Task: estimate the LDA result for In₂PSb in P3m1, #156 (3 GPa) (remark: without LO-TO splitting).
Answer: maximum zone-center phonon frequency (no LO-TO splitting) 319 1/cm

Task: estimate the GGA-PBEsol result for B2 RuTa (remark: without LO-TO splitting).
Answer: maximum zone-center phonon frequency (no LO-TO splitting) 144 1/cm

Q: What does GGA-PBE give for R8 silicon in R3̄, #148 (-1% [0001] uniaxial strain) (remark: without LO-TO splitting)?
A: The maximum zone-center phonon frequency (no LO-TO splitting) is 473 1/cm.
When unstrained Si (diamond, Fd-3m) is measured, the highest zone-centre phonon is 521 cm⁻¹ (Raman scattering).

Q: What does GGA-PBE give for wurtzite cadmium sulphide (3 GPa) (remark: without LO-TO splitting)?
A: The maximum zone-center phonon frequency (no LO-TO splitting) is 302 1/cm.
In the lab, CdS (F-43m) shows a highest zone-centre phonon of 246 cm⁻¹ (film, 4.1 nm, 100 K, in situ resonant Raman).